Compound & Space group & System & Method & Remark & Result & observed \\
\hline
HfTi3N4 & R-3m & +2% uniaxial strain along [0001] & PET-MAD-S 1.6 (machine-learned potential) & - & energy relative to the unstrained cell 3.679 meV/atom; uniaxial stress, positive in tension 5.869 GPa & - \\
monoclinic GaIn$_2$PAs$_2$ & Cm, monoclinic & - & LDA & - & volume 24.8 Å³/atom & - \\
tetragonal ZrCoP$_2$ & P4/nmm, tetragonal & uniaxially strained by +2% along [001] & PBE & - & density of states within about 0.2 eV of the Fermi level 0.610 states/eV per atom; energy relative to the unstrained cell 3.605 meV/atom; uniaxial stress, positive in tension 4.147 GPa & - \\
hexagonal Sn$_2$CoFe & P6/mmm, hexagonal & - & LDA & - & density of states within about 0.4 eV of the Fermi level 0.911 states/eV per atom; spin polarisation near the Fermi level -23.21 %; largest spin moment on one atom 1.560 μB & - \\
zinc-blende boron monophosphide & - & - & PBE & - & volume 11.7 Å³/atom & volume 11.77 Å³/atom (diffraction) \\
orthorhombic Si$_2$N$_2$O (disilicon dinitride oxide) & Cmc2$_1$, orthorhombic & uniaxial ε_[001] = +2%, ε$_⊥$ = 0 & PBEsol & - & lowest optical phonon at the zone centre (negative if imaginary) 161.5 cm⁻¹; mean electronic relative permittivity 3.387; long-wavelength refractive index (mean over directions) 1.840 & unstrained Si2N2O (sinoite, Cmc21): refractive index 1.85 (at 589 nm, greatest principal value) \\
CuI (copper monoiodide) & - & sheet, -1.5% in-plane uniaxial strain perpendicular to the shortest lattice vector & HSEsol & - & calculated smallest direct gap 3.338 eV & - \\
K2Te3 & Pnma & - & BLYP & doubtful: the k-points may have missed a band edge, or a crossing of bands & mean electron mass 0.28 m_e & - \\
orthorhombic MoW$_3$O$_{12}$ & Pmm2, orthorhombic & biaxial ε$_∥$ = +0.8%, (001) plane & PBEsol & - & lattice constant a 5.343 Å; lattice constant b 10.69 Å; lattice constant c 3.929 Å; density 6.211 g/cm³; mean distance to the nearest neighbour 1.826 Å; shortest distance from W to its first shell of neighbours 1.758 Å & - \\
orthorhombic Zn$_3$SO$_2$ & Cmc2$_1$, orthorhombic & - & PBEsol & - & volume 13.9 Å³/atom & - \\
rhombohedral TiKSe$_2$ & R3m, rhombohedral & - & PBE & - & density of states within about 0.2 eV of the Fermi level 0.450 states/eV per atom; mean Fermi velocity 2.005 10⁵ m/s; spin polarisation near the Fermi level 48.20 %; largest spin moment on one atom 0.739 μB & - \\
NiV2O6 & P-1 & +2% uniaxial strain along [001] & r2SCAN & - & net moment 0.22 μB/atom & - \\
tetragonal NaFeAs (sodium iron arsenide) & P4/nmm, tetragonal & - & PW91 & - & density of states within about 0.2 eV of the Fermi level 0.640 states/eV per atom; largest spin moment on one atom 1.749 μB & ordered moment 0.17 μB (for Fe) \\
HfPtS4 & P2/m & - & PBE+D3(BJ) & - & shortest distance from S to its first shell of neighbours 2.415 Å; longest distance from S to its first shell of neighbours 2.536 Å & - \\
α-caesium lead triiodide & - & 0.5 GPa & HSE06@PBE & - & calculated smallest direct gap 1.634 eV & - \\
monoclinic Nb$_2$SnNiO$_8$ & C2/m, monoclinic & biaxial ε$_∥$ = -1%, (001) plane & PBE & doubtful & mean electron mass 5.49 m_e & - \\